DFT results

CsAs₃O₈ (#15)
functional: the study of doping limits (r2SCAN+rVV10, against HSE06's band edges)
VBM-referenced Fermi energy at the hole-doping limit: 1.42 eV

stannite Cu2ZnSiTe4 (I-42m)
functional: r²SCAN
D_calc: 5.71 g cm⁻³
formation energy ΔEcp relative to the most competing phases: 12 meV/atom
cohesive energy (E_coh): 3.10 eV/atom
experiment: density = 5.77 g/cm³ (stannite, 300 K, X-ray)

tetragonal scheelite BiVO4 (I41/a)
functional: r²SCAN
separation between the self-trapped electron level and the bottom of the conduction band: 1.08 eV
stabilization energy due to electron self-trapping: 0.42 eV
Bi-site electron polaron level below the conduction band edge: 0.00 eV

In₂BiSe (#141)
functional: r2SCAN+rVV10
shear modulus: 26 GPa
E-modulus: 67 GPa

UTc2Ni (I4/mmm)
functional: r²SCAN
remark: the magnetic order is undecided
largest site-resolved magnetic moment: 0.75 Bohr magnetons
saturation magnetisation μ_0M_s: 0.00 T
absolute value of the spin polarization at EF: 0.00 %

ZrCoBC (P4/nmm), (001) surface, slab: large
functional: RPBE
RPBE ΔE_ads(*O): 0.003 eV

Sr₃Ti₃O₈ (#12)
functional: r²SCAN
average volume per atom: 13 Å3/atom

ErNi₄B (#191)
functional: r²SCAN
remark: 4f moments left out
total magnetic moment per atom: 0.0 μ_B/atom
experiment: saturation moment per atom = 1.283 μB (polycrystal, magnetization)

Zn8AsP7Se8S16 (Cm)
functional: HSE06
theoretical energy gap: 2.6 eV

CoZn3 (P63/mmc)
functional: r²SCAN
total magnetic moment per atom: 0.0 μ_B/atom

Y3S4 (P63/m)
functional: r²SCAN
area fraction of {0001} facets in the Wulff shape: 0.0 %

Mg₂₄Ni₇VO₃₂ (#221)
functional: r2SCAN+U
enthalpy of formation: -2.6 eV/atom

Ag2SnTe2Se (Cmc21)
functional: r2SCAN+rVV10
shear modulus: 12 GPa
E-modulus: 32 GPa

TaSeS (#156)
functional: r2SCAN+rVV10
enthalpy of formation: -1.0 eV/atom

CuCdVO₄ (#63)
functional: DD-RSH-CAM with spin-orbit coupling
theoretical energy gap: 3.4 eV

high-temperature barium metasilicate
functional: HSE06
average volume per atom: 16 Å3/atom

Hf₃InN (#63), (021)-oriented surface
functional: r²SCAN
γ_surf: 2.0 J/m^2

ZrW2O8 (P213), interstitial Ca
functional: r2SCAN, against HSE06's band edges
distance of the deepest charge transition level from the closer band edge: 1.01 eV

Er₆Cu₁₆Al₇ (#225), (110)-oriented surface
functional: r²SCAN
γ_surf: 1.5 J/m^2

Ni7PtSi8 (P-1), (11-2) surface, no spin
functional: r2SCAN+rVV10
γ_surf: 2.0 J/m^2

Mg₂Te₃O₈ (#15)
functional: the study of doping limits (r2SCAN, against HSE06's band edges)
n-type doping limit below the conduction band minimum: 1.28 eV
VBM-referenced Fermi energy at the hole-doping limit: 1.07 eV

sulvanite Cu₃NbTe₄
functional: HSE06
theoretical Eg^dir: 2.04 eV
theoretical band gap with SOC: 1.47 eV

BaBiO₂Cl (#63)
functional: r2SCAN+rVV10
electron DOS mass: 1.85 m_0
m*_DOS,h: 5.79 m_0
smallest splitting between the lowest and next conduction bands near the conduction band minimum: 0.52 eV
m*e along the lightest axis: 0.50 m_0
electron effective mass in the heaviest direction: 2.85 m_0
abs(Ec↑ − Ec↓): 0.00 eV

PuNiIn₅ (#123)
functional: r²SCAN
average volume per atom: 22 Å3/atom